Computed values

sodium monoxide in R$\bar{3}$m, no. 166
functional: r2SCAN
formation energy: -1.3 eV per atom
measured: Na2O (Fm-3m): formation enthalpy -418 kJ/mol (298 K, NIST-JANAF thermochemical tables)

B$_3$Al$_5$As$_3$Bi$_5$ in R3m, no. 160
functional: WC
computed band gap: 0.0 eV

SnPtS$_2$Te$_2$ in Imm2, no. 44, uniaxial strain ε = -2% along [010]
functional: HSE06
remark: doubtful
computed band gap: 0.3 eV

RhGe$_2$ in Fm$\bar{3}$m, no. 225
functional: LDA
elastic constant C44: 20.03 GPa
Poisson's ratio (Hill average): 0.441
longitudinal speed of sound in a polycrystal: 4.558 km/s
transverse speed of sound in a polycrystal: 1.485 km/s
elastic Debye temperature: 197.7 K

CaAu2Al in P63/mmc
functional: PET-OMAD-S (machine-learned potential)
shear modulus (Hill average): 32.32 GPa
Young's modulus (Hill average): 84.24 GPa
elastic constant C11: 135.3 GPa
elastic constant C12: 76.34 GPa
elastic constant C13: 44.35 GPa
elastic constant C33: 80.39 GPa

bcc elemental gallium in Im$\bar{3}$m, no. 229
functional: r2SCAN
volume: 18 Å³ per atom
measured: Ga (Cmcm): volume 18.63 Å³/atom (220 K, diffraction)

Ti$_2$Ir$_3$CuSi$_4$ in P$\bar{4}$m2, no. 115
functional: PET-OMat-S (machine-learned potential)
lowest optical phonon at the zone centre (negative if imaginary): 47.37 cm⁻¹

kesterite-type Cu$_2$ZnGeTe$_4$
functional: PET-OMAD-S (machine-learned potential)
volume: 27 Å³ per atom

ordered Ta$_2$Se$_{0.25}$S$_{0.75}$ in I4mm, no. 107, pressure: 12 GPa
functional: r2SCAN+D3(BJ)
volume: 16 Å³ per atom

PuGa in Pm$\bar{3}$m, no. 221
functional: PBEsol
remark: doubtful
formation energy: -0.4 eV per atom

Li$_4$Ag in I4/m, no. 87
functional: r2SCAN
density: 2.662 g/cm³
mean distance to the nearest neighbour: 2.814 Å
lattice constant a: 6.385 Å
lattice constant c: 4.150 Å
mean distance from the Li site to its 12 nearest neighbours: 2.888 Å

Mn$_5$Au$_3$ in P4/mmm, no. 123
functional: PBEsol
remark: not the ground state
volume: 15 Å³ per atom

TaVIr$_2$ in P4/mmm, no. 123, P4/mmm-ordered, unlike-pair fraction 100%
functional: SevenNet-l3i5 (machine-learned potential)
energy relative to the P4/mmm order with 0% unlike pairs: -56.39 meV/atom

NbSn$_4$S$_6$Se$_4$ in P3m1, no. 156
functional: optB86b-vdW
remark: doubtful: it includes the strain energy of another functional's geometry
formation energy: -0.5 eV per atom

CdAlPTe in R3m, no. 160
functional: MS2
hole mass (harmonic mean over directions): 0.276 m_e

hafnium germanate in Cmmm, no. 65
functional: PBEsol
lowest optical phonon at the zone centre (negative if imaginary): 132.0 cm⁻¹
mean electronic relative permittivity: 4.688
long-wavelength refractive index (mean over directions): 2.165

NiPtAg$_{12}$ in P$\bar{1}$, no. 2
functional: r2SCAN
formation energy: 0.0 eV per atom

Ag$_2$TeCl$_6$ in R$\bar{3}$, no. 148, R3-ordered, unlike-pair fraction 67%
functional: HSE06+D3(BJ)
remark: doubtful: it includes the strain energy of another functional's geometry
energy relative to the R-3 order with 67% unlike pairs: -0.081 meV/atom

ordered MgGe$_{0.5}$Sn$_{1.5}$O$_3$ in Cm, no. 8
functional: r2SCAN
computed band gap: 1.6 eV

AgYIn$_2$I$_6$ in R3, no. 146, at the lattice parameters of KYIn$_2$I$_6$
functional: PBEsol
mean electron effective mass: 1.30 electron masses

β-gallium mononitride, uniaxial strain ε = -0.8% along [110]
functional: PBEsol
remark: without LO-TO splitting
highest zone-center phonon frequency: 542 cm⁻¹
measured: unstrained GaN (F-43m): highest zone-centre phonon 552 cm⁻¹

C$_6$F$_8$O$_4$ in P$\bar{1}$, no. 2, uniaxial strain ε = -3% along [100]
functional: rVV10
volume: 12 Å³ per atom

MnPd$_3$ in P6$_3$/mmc, no. 194
functional: HSE06
largest spin moment on one atom: 4.486 μB
measured: MnPd3 (I4/mmm): ordered moment 4 μB (powder, for Mn, neutron diffraction)

C2H9N11O8 in C2/c
functional: r2SCAN+rVV10
remark: doubtful
mean electron effective mass: 5.57 electron masses